tellurium hexafluoride [No. 229], at 8 GPa; DD-PBE0; computed minimum direct energy gap: 11.55 eV
CsLiCdTe<sub>2</sub> [No. 119]; r2SCAN meta-GGA; computed minimum direct energy gap: 2.054 eV
MgZn<sub>2</sub>In<sub>2</sub>Se<sub>6</sub> [No. 1], -2% biaxial strain in the (100) plane; revPBE0; computed minimum direct energy gap: 2.642 eV
Ca2NCl [R-3m]; optB88-vdW; computed minimum direct energy gap: 2.350 eV
Cu<sub>2</sub>CdSiSe<sub>4</sub> [No. 31], +2% uniaxial strain along [100], other dimensions held; HSE06 hybrid DFT; computed minimum direct energy gap: 1.513 eV; strain energy per atom: 2.721 meV atom⁻¹; longitudinal stress in uniaxial tension (+) or compression (−): 1.891 GPa
RuPtO<sub>4</sub> [No. 65]; HISS (remark: doubtful: the run may have ended in a false, metastable or unconverged electronic or spin state); computed minimum direct energy gap: 0.850 eV
β-gallium(III) oxide, -1% biaxial strain in the (001) plane; r2SCAN meta-GGA; computed minimum direct energy gap: 3.189 eV [expt.: unstrained Ga2O3 (β, C2/m): smallest direct gap 4.9 eV (ARPES)]
Mg<sub>3</sub>Cd<sub>2</sub>HgSe<sub>6</sub> [No. 156]; GGA-PBEsol; computed minimum direct energy gap: 0.589 eV
Hf2N2Se [P-3m1]; B3PW91; computed minimum direct energy gap: 3.206 eV
HgZn<sub>4</sub>S<sub>4</sub>Se [No. 160]; HISS; computed minimum direct energy gap: 1.509 eV
Cu<sub>2</sub>CdSnSSe<sub>3</sub> [No. 8], +3% uniaxial strain along [010]; HISS; computed minimum direct energy gap: 1.260 eV; strain energy per atom: 4.774 meV atom⁻¹; longitudinal stress in uniaxial tension (+) or compression (−): 2.163 GPa
indium antimonate [No. 63], on the lattice of InAsO4; PBEsol+D3; computed minimum direct energy gap: 1.074 eV
hafnium(IV) nitride [No. 12], -0.75% biaxial strain in the (001) plane; HSE06 hybrid DFT; computed minimum direct energy gap: 1.904 eV [expt.: unstrained Hf3N4 (I-43d): band gap 2.05 eV (soft X-ray absorption and emission spectroscopy)]
AlFBrI [R3m]; DD-PBE0; computed minimum direct energy gap: 2.560 eV
Si6GeC5 [P31m], +3% shear strain between [1-100] and [0001]; B1WC; computed minimum direct energy gap: 2.297 eV
gallium arsenate [No. 82]; LDA (VWN); computed minimum direct energy gap: 3.785 eV